At the GGA-PBE level, Sc2InAl2N5 (space group C2/m) shows a K_0 of 199 GPa. At the PET-OMat-S (machine-learned potential) level, Na3SbSe2S2 (space group Fmm2) shows an arithmetic mean of the Voigt and Reuss shear moduli of 8.75 GPa, an E_VRH of 22.37 GPa, an ω_max(Γ) of the simulation cell of 364.0 cm⁻¹, a VRH Poisson's ratio of 0.278, a longitudinal wave speed c_L in a polycrystal of 2.931 km/s and a S-wave velocity of the polycrystalline material of 1.624 km/s. At the PET-OMat-S (machine-learned potential) level, Fe2CoAu (space group Pmmm) shows an arithmetic mean of the Voigt and Reuss shear moduli of 52.14 GPa, an E_VRH of 136.4 GPa, a VRH Poisson's ratio of 0.308, a longitudinal wave speed c_L in a polycrystal of 4.043 km/s, a S-wave velocity of the polycrystalline material of 2.127 km/s and a θ_D from elastic constants of 299.3 K. According to LDA, CaMgHf2P4 (space group P4/mmm) (remark: doubtful) has a density of states N(E) averaged over approximately E_F ± 0.4 eV of 0.281 states/eV per atom. According to PBE+D3(BJ), a 2D sheet of WSSe (space group Imm2) (2L) has a mean nearest-neighbor separation of 2.449 Å, a thickness between the outermost atoms of 9.723 Å and an average spacing between adjacent layers of 6.282 Å. At the PBE+D3(BJ) level, SmSI-type hafnium chloronitride shows an average volume per atom of 16.8 Å^3/atom. According to PET-OMAD-S (machine-learned potential), the (110) face of Hf2ReZn (space group Fm-3m) (9.2 Å thick) has a specific surface energy of 1.96 J m-2. According to GGA-PBE, the (100) face of Sr3Hg2 (space group P4/mbm) (13.7 Å thick) has a mean nearest-neighbor separation of 3.378 Å, a slab thickness d between the centres of the outermost atoms of 11.71 Å and a minimum nearest-neighbour distance of 3.303 Å. According to GGA-PBEsol, cobalt ditelluride (space group Pnnm) has a length of lattice vector a of 5.261 Å, a b-axis lattice constant of 6.190 Å and a lattice parameter c of 3.862 Å. Experimentally, it has a = 5.318, b = 6.319 Å (orthorhombic marcasite, single crystal, 293 K, Pnnm setting, single-crystal X-ray diffraction, on the paper's own axes). According to GGA-PBEsol, a neutral Hf vacancy in HfTa2Si6 (space group C222) (36-atom cell) has a density of states N(E) averaged over approximately E_F ± 0.4 eV of 0.280 states/eV per atom. According to PBE0@PBE, the point defect S_{Se} in cubic sodium tetraselenoantimonate (1-in-16 replacement) has a calculated HOMO-LUMO gap of 2.562 eV. According to MACE-MPA-0 (machine-learned potential), Hf3ZrSe3STe4 (space group Cm) (remark: doubtful: it includes the strain energy of another functional's geometry) has a mixing energy relative to Hf3ZrSe4Te4 and Hf3ZrS4Te4 in the Cm structure of -1.768 meV per atom.